Task: estimate the HSE06@PBE result for a freestanding sheet of monoclinic Ge₂SSe [No. 11] (3-layer).
Answer: calculated band gap Eg 1.67 eV
Experiment gives bulk Ge2SSe (alloy, Pnma) a band gap of 1.28 eV (optical absorption).

Q: What does DFT (LDA) give for a (001)-oriented film of Mg₂ZnO₃ (approx. thickness: 9 Å, orientation: {110} (parent cubic basis), substitution: Cd for outermost Mg)?
A: The E_vac − E_CBM is 4.65 eV.

Q: What does PBE+D3(BJ) give for monoclinic BiSbSe₂Te [No. 8]?
A: The mean atomic volume is 29.0 Å3/atom.

Q: What does DFT (LDA) give for a neutral H interstitial in NaHS [P21/m] (36-atom cell)?
A: The calculated largest eigenvalue gap in the neighborhood of the Fermi level is 1.654 eV and the calculated E_gap (HOMO-LUMO) is 0.125 eV.